Computed values

With DFT-PBE, we obtain for N substituting for O in reidite (ZrSiO4) (I41/a) (12.5% N) a total magnetic moment per cell of 1 μB and a highest spin magnetic moment among all atomic sites of 0.512 μB.
Calculations on VTaO4 (Cmmm) with DFT-PBE yield an average DOS within approximately ±0.2 eV of the Fermi level of 0.511 states/eV per atom, a spin polarization ratio near the Fermi energy of 95.90 % and a highest spin magnetic moment among all atomic sites of 1.718 μB.
With vdW-DF-C09, we obtain for a two-dimensional (2D) nanosheet of monoclinic tin platinum selenide SnPtSe$_4$ (C2/m) (number of layers: 2) an electron affinity χ of 4.89 eV.
Calculations on Zr2CN (P4/mmm) with DFT-PBEsol yield an average DOS within approximately ±0.4 eV of the Fermi level of 0.255 states/eV per atom and a ΔH$_{mix}$ relative to ZrN (Fm$\bar{3}$m) and ZrC (Fm$\bar{3}$m) of -44.66 meV atom⁻¹.
With SevenNet-0 (machine-learned potential), we obtain for a neutral Na-on-Al antisite in NaAlSi (P4/nmm) (24-atom cell, from the pure elements) an E$_{form}$ of 1.29 eV.
Calculations on the (1 0 0) orthorhombic ordered Sn$_{0.5}$Si$_{0.5}$O$_2$ surface (Pmn2$_1$) (4.4 Å slab) with DFT (LDA) yield an electron affinity χ of 7.16 eV.
With SevenNet-0+D3(BJ) (machine-learned potential), we obtain for the neutral point defect Zn$_\text{Sn}$ (site 2 of 2) in rhombohedral magnesium zinc tin oxide MgZnSn$_2$O$_6$ (R3) (40-atom supercell, referenced to the pure elements) an E$_{form}$ of 3.93 eV.
Calculations on the point defect Cd$_\text{Na}$ in rhombohedral sodium lutetium sulfide (R$\bar{3}$m) (substitution level 1/7) with PBE+D3 (remark: doubtful: it includes the strain energy of another functional's geometry) yield a substitutional energy of 2.89 eV.
Calculations on rhombohedral ordered GaTe$_{0.5}$Se$_{0.5}$ (R3m) with r2SCAN+D3(BJ) yield a calculated minimum vertical band gap of 0.666 eV. In experiments on GaTe0.5Se0.5 (alloy, monoclinic, C2/m), the band gap is 1.8 eV (nanostructure, photoluminescence).
With DFT-r2SCAN, we obtain for the (100) surface of LaCo2B2 (I4/mmm) (7.1 Å film) a work function Φ of 3.82 eV.
With DFT-PBEsol, we obtain for a neutral Y-on-Ta antisite in M'-YTaO4 (P2/c) (24-atom cell) a mean outward displacement of first-shell atoms from the defect site of 0.197 angstrom and a largest displacement of a host atom of 0.380 angstrom.
With MACE-MPA-0 (machine-learned potential), we obtain for the (11$\bar{2}$0) zinc metagermanate ilmenite surface (7.5 Å slab) a specific surface energy of 0.97 J/m^2.